Calculated properties

Al4TeSe2S, sheet by DFT-PBEsol → cell parameter a 3.766 Å, unit-cell parameter b 6.497 Å, average distance from each atom to its closest neighbor 2.430 Å, thickness between the outermost atoms 5.133 Å, minimum distance from Te to its nearest neighbors 2.618 Å, longest center-to-vertex distance in the Te coordination polyhedron 2.632 Å
HfZrO4 (Pmmn), +2% biaxial strain in the (001) plane by DFT-PBEsol → cell parameter a 3.640 Å, unit-cell parameter b 3.641 Å, lattice constant c 10.23 Å, ρ_calc 8.174 g/cm^3, average distance from each atom to its closest neighbor 2.086 Å, minimum distance from Zr to its nearest neighbors 2.090 Å
Na2In2GeS6 (Cc), +0.75% uniaxial strain along [100] by DFT-PBE → cell parameter a 12.35 Å, unit-cell parameter b 8.010 Å, lattice constant c 12.53 Å, ρ_calc 3.056 g/cm^3, average distance from each atom to its closest neighbor 2.431 Å, minimum distance from Na to its nearest neighbors 2.793 Å; vs experiment: Na2In2GeS6 (Cc): a = 12.165, b = 7.821, c = 12.236 Å (single crystal, 293 K, single-crystal X-ray diffraction, on the paper's own axes); unstrained Na2In2GeS6 (monoclinic, Cc): density 3.255 g/cm³ (from X-ray cell)
Bi3TeSe2 (P-3m1), +3% biaxial strain in the (0001) plane by PBE+D3(BJ) → cell parameter a 4.422 Å, lattice constant c 22.07 Å, ρ_calc 8.107 g/cm^3, average distance from each atom to its closest neighbor 2.995 Å, minimum distance from Bi to its nearest neighbors 2.911 Å, longest center-to-vertex distance in the Bi coordination polyhedron 3.400 Å; vs experiment: unstrained Bi3TeSe2 (telluronevskite, P-3m1): a = 4.264, c = 23.25 Å
W3MoSe7Te (P3m1), +3% uniaxial strain along [1-100] by rev-vdW-DF2 → cell parameter a 3.402 Å, lattice constant c 26.31 Å, ρ_calc 8.511 g/cm^3, average distance from each atom to its closest neighbor 2.562 Å, minimum distance from Se to its nearest neighbors 2.542 Å, longest center-to-vertex distance in the Se coordination polyhedron 2.574 Å
RbKAg2 (Fm-3m), at 2 GPa by DFT-PBEsol → cell parameter a 7.854 Å, ρ_calc 4.666 g/cm^3, average distance from each atom to its closest neighbor 3.401 Å, ⟨d⟩ from the Ag site to its 8 NNs 3.401 Å
TiHf2NbSi4 (Pmmm) by DFT-PBEsol → cell parameter a 3.707 Å, unit-cell parameter b 4.548 Å, lattice constant c 7.548 Å, ρ_calc 7.961 g/cm^3, average distance from each atom to its closest neighbor 2.618 Å
Ga2TeSe (P-6m2), at 4 GPa by PBE+D3(BJ) → cell parameter a 3.844 Å, lattice constant c 15.30 Å, ρ_calc 5.870 g/cm^3, average distance from each atom to its closest neighbor 2.468 Å, minimum distance from Ga to its nearest neighbors 2.384 Å, longest center-to-vertex distance in the Ga coordination polyhedron 2.602 Å
Fe2PtNi5 (Pmmm), -3% biaxial strain in the (001) plane by DFT-PBE → cell parameter a 3.513 Å, unit-cell parameter b 3.514 Å, lattice constant c 7.441 Å, ρ_calc 10.85 g/cm^3, average distance from each atom to its closest neighbor 2.484 Å, minimum distance from Ni to its nearest neighbors 2.484 Å
Mn4Ga5Sn (P4/m) by DFT-PBE → cell parameter a 6.366 Å, lattice constant c 3.775 Å
SnSiO4 (Cmmm), at 6 GPa by DFT-PBE → cell parameter a 6.274 Å, unit-cell parameter b 6.436 Å, lattice constant c 2.960 Å, ρ_calc 5.857 g/cm^3, average distance from each atom to its closest neighbor 1.838 Å, ⟨d⟩ from the Sn site to its 6 NNs 2.042 Å
InNbS2Se2 (Pm) by PBE+D3(BJ) → cell parameter a 5.797 Å, unit-cell parameter b 3.570 Å, lattice constant c 6.654 Å, ρ_calc 5.186 g/cm^3, average distance from each atom to its closest neighbor 2.521 Å, β angle of the conventional unit cell 91.70 deg
InGaPAs (P3m1) by DFT-PBEsol → cell parameter a 4.056 Å, lattice constant c 6.743 Å, ρ_calc 5.020 g/cm^3, average distance from each atom to its closest neighbor 2.472 Å, minimum distance from P to its nearest neighbors 2.445 Å, longest center-to-vertex distance in the P coordination polyhedron 2.547 Å
MnP-type NiSi, -1.2% biaxial strain in the (001) plane by DFT-PBEsol → cell parameter a 5.021 Å, unit-cell parameter b 3.335 Å, lattice constant c 5.576 Å, ρ_calc 6.174 g/cm^3, average distance from each atom to its closest neighbor 2.255 Å, minimum distance from Ni to its nearest neighbors 2.255 Å; vs experiment: NiSi (orthorhombic Pnma): a = 5.186, b = 3.331 Å (Pnma setting, powder XRD, on the paper's own axes); unstrained NiSi (B31 (MnP type), Pnma): density 5.86 g/cm³
Ba2TiPbO6 (Amm2) by DFT-r2SCAN → cell parameter a 8.159 Å, unit-cell parameter b 5.951 Å, lattice constant c 6.013 Å, ρ_calc 7.118 g/cm^3, average distance from each atom to its closest neighbor 2.131 Å
ScInN2 (C2/m) by DFT-PBEsol → cell parameter a 10.69 Å, unit-cell parameter b 3.231 Å, lattice constant c 9.113 Å, ρ_calc 6.590 g/cm^3, average distance from each atom to its closest neighbor 2.239 Å, β angle of the conventional unit cell 115.5 deg
SnGeCS (R3m), at 16 GPa by DFT-PBEsol → cell parameter a 3.895 Å, lattice constant c 14.48 Å, ρ_calc 6.166 g/cm^3, average distance from each atom to its closest neighbor 2.129 Å, minimum distance from C to its nearest neighbors 2.002 Å, longest center-to-vertex distance in the C coordination polyhedron 2.002 Å
W5Ni (Cmmm), at 7.5 GPa by DFT-PBEsol → cell parameter a 3.199 Å, unit-cell parameter b 12.77 Å, lattice constant c 4.293 Å, ρ_calc 18.52 g/cm^3, average distance from each atom to its closest neighbor 2.622 Å, ⟨d⟩ from the Ni site to its 14 NNs 2.825 Å
AgCuHgI4 (P222) by DFT-PBE → cell parameter a 6.303 Å, unit-cell parameter b 6.428 Å, lattice constant c 6.556 Å, ρ_calc 5.499 g/cm^3, average distance from each atom to its closest neighbor 2.715 Å
Pd2NiSn2 (I4_1/amd) by DFT-PBE → cell parameter a 4.161 Å, lattice constant c 20.71 Å
Ni4GeSi3 (Pm), +0.8% uniaxial strain along [001] by DFT-PBE → cell parameter a 5.211 Å, unit-cell parameter b 3.392 Å, lattice constant c 5.718 Å, ρ_calc 6.434 g/cm^3, average distance from each atom to its closest neighbor 2.304 Å, minimum distance from Si to its nearest neighbors 2.281 Å
Sn3GeSi2N8 (Pm), -1% uniaxial strain along [001] by DFT-PBE → cell parameter a 8.241 Å, unit-cell parameter b 3.205 Å, lattice constant c 8.260 Å, ρ_calc 5.138 g/cm^3, average distance from each atom to its closest neighbor 1.854 Å, minimum distance from Ge to its nearest neighbors 1.829 Å
Zr2Mo2C3Si (P63mc) by DFT-r2SCAN → cell parameter a 3.206 Å, lattice constant c 23.15 Å, ρ_calc 7.068 g/cm^3, average distance from each atom to its closest neighbor 2.262 Å, minimum distance from Mo to its nearest neighbors 2.164 Å, longest center-to-vertex distance in the Mo coordination polyhedron 2.231 Å
Zr4CAs4 (I4/mmm), +1.5% biaxial strain in the (001) plane by DFT-PBEsol → cell parameter a 4.709 Å, lattice constant c 21.14 Å, ρ_calc 4.794 g/cm^3, average distance from each atom to its closest neighbor 2.516 Å, minimum distance from Zr to its nearest neighbors 2.354 Å, longest center-to-vertex distance in the Zr coordination polyhedron 2.610 Å